DFT results

shandite-type Pd<sub>3</sub>Pb<sub>2</sub>S<sub>2</sub>, -1% [11-20] uniaxial strain
functional: PET-MAD-S 1.6 (machine-learned potential)
volume: 20.8 Å³/atom

berndtite (stannic sulfide) (P-3m1, trigonal), +1% [1-100] uniaxial strain
functional: PBEsol+D3
lowest optical phonon at the zone centre (negative if imaginary): 207.2 cm⁻¹

PtNi<sub>3</sub>Si<sub>4</sub> (Pmc2<sub>1</sub>, orthorhombic), +2% [100] uniaxial strain
functional: DFT (LDA)
density of states within about 0.4 eV of the Fermi level: 0.268 states/eV per atom

Nb<sub>4</sub>SbAsN<sub>2</sub> (Pc, monoclinic)
functional: PET-OMat-S (machine-learned potential)
lowest optical phonon at the zone centre (negative if imaginary): 63.15 cm⁻¹

LaOBiS<sub>2</sub> (P4/nmm, tetragonal), +0.75% [110] uniaxial strain
functional: HSE06@PBE
calculated smallest direct gap: 1.276 eV
experiment: unstrained LaOBiS2 (layered BiS2-type, P4/nmm): band gap = 1.1 eV (ceramic, 300 K, ultraviolet photoemission)

BaAlSiH (P3m1), -1% biaxial strain in the (0001) plane
functional: DFT (LDA)
hole mass (harmonic mean over directions): 0.516 m_e
energy relative to the unstrained cell: 1.940 meV/atom
mean in-plane stress, positive in tension: -1.593 GPa

MgZn<sub>3</sub>O<sub>4</sub> (Cm, monoclinic), +1% axial strain along [001] at fixed cross-section
functional: SevenNet-l3i5 (machine-learned potential)
energy relative to the unstrained cell: 0.709 meV/atom
uniaxial stress, positive in tension: 1.829 GPa

VPtPd<sub>2</sub>Si<sub>4</sub> (Pm, monoclinic)
functional: BLYP
density of states within about 0.2 eV of the Fermi level: 0.648 states/eV per atom

Sc<sub>2</sub>InGaSe<sub>6</sub> (P-3m1, trigonal)
functional: SevenNet-l3i5 (machine-learned potential)
volume: 26.8 Å³/atom

Ruddlesden–Popper KLaTiO<sub>4</sub>
functional: B3LYP
calculated band gap: 4.35 eV
experiment: band gap = 4.09 eV (powder)

ZrSSe, sheet, +0.5% biaxial strain in its plane
functional: HSE06@PBE
calculated band gap: 1.59 eV

NaCl-type aluminum monophosphide
functional: DFT-PBEsol
formation energy: -0.37 eV/atom
experiment: AlP (F-43m): formation enthalpy = -39.8 kcal/mol (298 K)

SnSiGe<sub>2</sub> (P-4m2, tetragonal), -3% [100] uniaxial strain
functional: DFT-PBE
lowest optical phonon at the zone centre (negative if imaginary): 67.74 cm⁻¹

MnGa4 (Im-3m)
functional: PET-OMat-S (machine-learned potential)
volume: 17.7 Å³/atom

SrCo<sub>2</sub>Ge<sub>2</sub> (I4/mmm, tetragonal)
functional: DFT (LDA)
volume: 16.4 Å³/atom

bismuth antimonide (F-43m, cubic)
functional: DFT-PBEsol
density: 6.367 g/cm³
mean distance to the nearest neighbour: 3.037 Å
lattice constant a: 7.014 Å
shortest distance from Bi to another atom: 3.037 Å
experiment: BiSb (R-3m): density = 8.392 g/cm³ (284.15 K, specific gravity of Bi-Sb alloy)

Li<sub>9</sub>Sn<sub>4</sub> (P6<sub>3</sub>/mmc, hexagonal)
functional: RPBE
remark: doubtful: it includes the strain energy of another functional's geometry
formation energy: -0.34 eV/atom

lead zirconate titanate 50/50 (P4mm, tetragonal)
functional: DFT (r2SCAN)
remark: doubtful: it includes the strain energy of another functional's geometry
energy relative to the P4/mmm structure: -55.53 meV/atom

rhombohedral Sb (R-3m), -2% biaxial strain in the (0001) plane
functional: SevenNet-0 (machine-learned potential)
energy relative to the unstrained cell: 4.959 meV/atom
mean in-plane stress, positive in tension: -1.275 GPa

CrPCl, 2D form, +1% in-plane uniaxial strain perpendicular to the shortest lattice vector
functional: WC
magnetic moment: 0.67 μB/atom

K<sub>2</sub>S<sub>2</sub>O<sub>4</sub>ClF (Pm, monoclinic)
functional: DFT (LDA)
remark: doubtful: it relaxed to a cell whose proportions differ from the given one's by over 8%
hole mass (harmonic mean over directions): 0.525 m_e

CoAg2Al (P3m1), spins ferromagnetic
functional: DFT (LDA)
magnetic moment: 0.25 μB/atom

Co<sub>2</sub>Ni<sub>2</sub>GeSi<sub>3</sub> (Pm, monoclinic), +1.5% equibiaxial strain in (001)
functional: DFT-PBE
calculated band gap: 0.00 eV

tantalum monophosphide (I4<sub>1</sub>md, tetragonal)
functional: PET-OMat-S (machine-learned potential)
volume: 15.9 Å³/atom